inverse perovskite Ba3GeO [Pnma] (+1.2% shear strain between [001] and [100]) was studied in r2SCAN meta-GGA, where its calculated minimum direct band gap equals 0.524 eV. In experiments on Ba3GeO (Pnma), the optical gap is 0.58 eV (at an unstated temperature, by diffuse reflectance, on a polycrystal).
Within r2SCAN meta-GGA, Zr5Ru4Co [P4/mmm] (at 9 GPa) is found to have a volume per atom of 16 Å³ per atom.
Ni2Au [P-3m1] was studied in GGA-PBEsol, where its volume per atom equals 13 Å³ per atom.
Within PET-OMat-S (machine-learned potential), Co2Al3Ni3 [Pm] is found to have a VRH shear modulus G of 61.12 GPa, an isotropic Young's modulus in the Voigt–Reuss–Hill (VRH) scheme of 162.6 GPa, a Poisson's ratio νH in the Hill approximation of 0.330, a longitudinal wave speed cL in a polycrystal of 6.039 km/s, a vt (polycrystal) of 3.040 km/s and a Debye temperature from elastic constants of 446.2 K.
NbTiN [P4/nmm] was studied in HSE06 hybrid DFT, where its C33 equals 300.1 GPa, its C44 equals 74.58 GPa, its Poisson's ratio νH in the Hill approximation equals 0.300, its longitudinal wave speed cL in a polycrystal equals 7.393 km/s, its vt (polycrystal) equals 3.954 km/s and its Debye temperature from elastic constants equals 562.1 K.
Hf3Ta2VN6 [P3m1] was studied in r2SCAN meta-GGA (remark: doubtful), where its electronic DOS in a window of about ±0.4 eV centered on the Fermi energy equals 0.345 states/eV per atom.
Within GGA-PBEsol, K2CuAuF6 [I4/mmm] is found to have a volume per atom of 15 Å³ per atom.
Mo3Se2S2Te2 [Cm] (at 4.5 GPa) was studied in HSE06 hybrid DFT (remark: doubtful), where its electron effective mass m* equals 0.53 m_0.
Within WC, CaLaPt2Ni6B2 [P6/mmm] (+2% biaxial strain in the (0001) plane) is found to have an electronic DOS in a window of about ±0.4 eV centered on the Fermi energy of 0.492 states/eV per atom, a total energy per atom referenced to zero strain of 9.665 meV/atom and a mean biaxial stress (tension positive) of 5.820 GPa.
Mn3N [P6322] was studied in GGA-PBEsol, where its electronic DOS in a window of about ±0.2 eV centered on the Fermi energy equals 1.259 states/eV per atom, its spin polarization near EF equals 18.62 % and its maximum atom-resolved spin moment equals 0.862 μB.
Within PET-OMat-S (machine-learned potential), SrCo4P3 [P4/mmm] is found to have a VRH shear modulus G of 66.40 GPa, an isotropic Young's modulus in the Voigt–Reuss–Hill (VRH) scheme of 165.3 GPa, a C11 of 241.7 GPa, a C12 of 76.88 GPa, a C13 of 63.05 GPa and a C33 of 129.6 GPa.
Ti3Ru4Ni2Al3 [P3m1] was studied in LAK (remark: doubtful: it includes the strain energy of another functional's geometry), where its formation energy per atom equals -0.8 eV per atom.
LaYNi4Ga2 [P-6m2] (+3.6% biaxial strain in the (0001) plane) was studied in DFT-LDA, where its volume per atom equals 17 Å³ per atom.
BaMn2Ge2 [I4/mmm] (no spin) was studied in vdW-DF2, where its calculated electronic band gap equals 0.0 eV.
Sc2RuPt [Fm-3m] was studied in GGA-PBEsol, where its electronic DOS in a window of about ±0.2 eV centered on the Fermi energy equals 0.288 states/eV per atom and its Fermi velocity averaged over the Fermi surface equals 5.386 10⁵ m/s.
PdInF6 [P-1] (-2.4% uniaxial strain along [100]) was studied in SevenNet-0 (machine-learned potential), where its volume per atom equals 14 Å³ per atom.
Within WC, SrHfN2O8 [P-3] is found to have a calculated minimum direct band gap of 4.145 eV.
Within r2SCAN meta-GGA, CuIn5 [P4/mmm] (-4.5% biaxial strain in the (100) plane) is found to have an electronic DOS in a window of about ±0.2 eV centered on the Fermi energy of 0.399 states/eV per atom and a mean biaxial stress (tension positive) of -2.378 GPa.
Within SOGGA11, paramontroseite VO2 [Pnma] (-2.4% biaxial strain in the (010) plane, other dimensions held) is found to have an electronic DOS in a window of about ±0.4 eV centered on the Fermi energy of 0.570 states/eV per atom, a spin polarization near EF of 74.25 % and a maximum atom-resolved spin moment of 0.975 μB.
Within r2SCAN meta-GGA, Ti15Cd6Bi2As [Fmmm] is found to have a volume per atom of 18 Å³ per atom.
Within r2SCAN meta-GGA, Y3TiN [Pm-3m] is found to have a Poisson's ratio νH in the Hill approximation of -0.398, a longitudinal wave speed cL in a polycrystal of 3.725 km/s, a vt (polycrystal) of 2.986 km/s and a Debye temperature from elastic constants of 334.4 K.
MnPd2Ga [Fm-3m] was studied in DFT-LDA, where its magnetic moment per atom equals 1.0 μB per atom.
Within r2SCAN meta-GGA, double perovskite Ba2FeMoO6 [Fm-3m] is found to have a volume per atom of 13 Å³ per atom. Experiment gives it a volume of 13.13 Å³/atom (diffraction).
Within GGA-PBEsol, BeCu2SiSe4 [Pmm2] (remark: doubtful: it relaxed to a cell whose proportions differ from the given one's by over 8%) is found to have a volume per atom of 20 Å³ per atom.
Within r2SCAN meta-GGA, MgCdSnPbS4 [I-4] is found to have a formation energy per atom of -0.7 eV per atom.
Within PBEsol+DMFT, TaMnGe [P-62m] is found to have a long-time d-shell moment in the paramagnet (maximum over sites) of 1.085 μB, a highest instantaneous on-site magnetic moment of the d electrons of 2.227 μB and a quasiparticle mass enhancement of 2.392.
BaMnOsO6 [P312] (spins up-up-down) was studied in HSE06 hybrid DFT (remark: doubtful), where its energy relative to the solution from a ferromagnetic initial guess equals -121.5 meV per Mn atom.
Within r2SCAN meta-GGA, CaAg2 [Imma] (-2% biaxial strain in the (001) plane) is found to have a total energy per atom referenced to zero strain of 3.818 meV/atom and a mean biaxial stress (tension positive) of -1.255 GPa.
Within GGA-PBEsol, PdTe [Fm-3m] (+1% biaxial strain in the (001) plane) is found to have an electronic DOS in a window of about ±0.2 eV centered on the Fermi energy of 0.621 states/eV per atom, a Fermi velocity averaged over the Fermi surface of 9.398 10⁵ m/s, a total energy per atom referenced to zero strain of 3.157 meV/atom and a mean biaxial stress (tension positive) of 2.379 GPa.
Within GGA-PBEsol, YLuH2O2S2 [Pm] (-1.2% biaxial strain in the (001) plane) is found to have an electron effective mass m* of 1.48 m_0.
VWB4 [Pmmm] was studied in GGA-PBEsol, where its electronic DOS in a window of about ±0.2 eV centered on the Fermi energy equals 0.444 states/eV per atom, its VRH shear modulus G equals 196.7 GPa, its isotropic Young's modulus in the Voigt–Reuss–Hill (VRH) scheme equals 490.3 GPa, its Poisson's ratio νH in the Hill approximation equals 0.247, its longitudinal wave speed cL in a polycrystal equals 7.894 km/s and its vt (polycrystal) equals 4.578 km/s.
Within AM05, FeO [P63mc] (on the lattice of CoO) is found to have a magnetic moment per atom of 1.6 μB per atom.